In the lab, Co2FeSi (Fm-3m) shows a formation enthalpy of -154 kJ/mol (powder, 298 K, high-temperature direct synthesis calorimetry). We ran SCAN on Co2FeSi in Fm-3m (remark: doubtful: it includes the strain energy of another functional's geometry) and found that its formation energy is -0.49 eV/atom. We ran DFT (LDA) on La2Co4SbAs3 in Amm2 (remark: doubtful: it includes the strain energy of another functional's geometry) and found that its formation energy is -0.73 eV/atom. We ran DFT (PBEsol) on HfCr2SiC4 in P3m1 and found that its formation energy is 0.21 eV/atom. We ran DFT (r2SCAN) on VTiSi in P4/nmm and found that its formation energy is -0.41 eV/atom.